crystal	space group	system	functional	cell volume per atom [Å³/atom]	experiment
Cr5O12	Pbcn	-	r2SCAN+U	11.9	-
spinel ZnFeCrO4	Imma, orthorhombic	-	HSE06	10.5	-
PtTi3N2 (platinum titanium nitride)	P6_3/mmc, hexagonal	-	r2SCAN	11.6	-
intermetallic SrAg10Al2	P4/nmm, tetragonal	-	r2SCAN	18.7	-
intermetallic Sc2Ni2Sn	Cmmm, orthorhombic	-	r2SCAN	17.3	Sc2Ni2Sn (P4/mbm): volume = 17.00 Å³/atom (diffraction)
As1 Ba4 S2	Cmcm, orthorhombic	spin polarization neglected	r2SCAN	36.7	-
double perovskite Sr2CuTeO6	-	-	HSE06	12.5	volume = 12.49 Å³/atom (diffraction)
hexagonal FeGe	-	-	r2SCAN	14.7	FeGe (P213): volume = 12.89 Å³/atom (diffraction)
LuCoGe (lutetium cobalt germanide)	Pnma, orthorhombic	-	r2SCAN	16.7	-
alpha-Sr2V2O7	P-1, triclinic	-	r2SCAN+U	14.6	Sr2V2O7 (P41): volume = 14.50 Å³/atom (diffraction)
Cs2RbAu3As2 (cesium rubidium gold arsenide)	R-3m, rhombohedral	-	r2SCAN+rVV10	31.8	-
intermetallic Mn2RuAl	F-43m, cubic	-	r2SCAN	13.9	-
intermetallic MnGaAl3	R-3m, rhombohedral	-	r2SCAN	17.7	-
Ti3NiC (titanium nickel carbide)	Cmcm, orthorhombic	-	r2SCAN	13.2	-
LaVGe3	P63/mmc	-	r2SCAN	19.7	-
Co5GaS8 (cobalt gallium sulfide)	F-43m, cubic	-	r2SCAN	15.4	-
Cl1 F3	Pnma, orthorhombic	-	r2SCAN+rVV10	13.8	Cl1 F3 (P21/c): volume = 16.09 Å³/atom (diffraction)
BaNi12Si6 (barium nickel silicide)	R-3m, rhombohedral	-	r2SCAN	13.2	-
B1 LiCl	-	-	r2SCAN	16.7	volume = 17.00 Å³/atom (diffraction)
ZnCoFe4O8 (zinc cobalt iron oxide)	F-43m, cubic	-	HSE06	10.7	-
Li5NbO5 (lithium niobium oxide)	C2/m, monoclinic	-	r2SCAN	9.7	-
intermetallic Mn3Fe2	R-3m, rhombohedral	-	r2SCAN	13.5	-
KI	Fm-3m	-	r2SCAN	44.6	volume = 43.78 Å³/atom (diffraction)
Ti5Ge4 (titanium germanide)	Pnma, orthorhombic	-	r2SCAN	16.0	-
alpha-CuGaO2	-	-	r2SCAN+U+rVV10	10.8	volume = 11.32 Å³/atom (diffraction)
tetragonal zircon BiVO4	-	-	HSE06	14.3	volume = 14.63 Å³/atom (diffraction)
TlCu4S3 (thallium copper sulfide)	P4/mmm, tetragonal	-	r2SCAN	17.5	-
Ni2GaGe (nickel gallium germanide)	P2_1/m, monoclinic	-	r2SCAN+rVV10	13.0	-
Sc2 Si1 Te1	R-3m, rhombohedral	-	r2SCAN	23.2	-
powellite (CaMoO4)	-	-	r2SCAN	12.9	volume = 12.98 Å³/atom (diffraction)
As6 Cu11 O26	P-1, triclinic	-	r2SCAN+U	11.4	-
GdMo2SbO9	C2/c	-	r2SCAN+U	15.9	-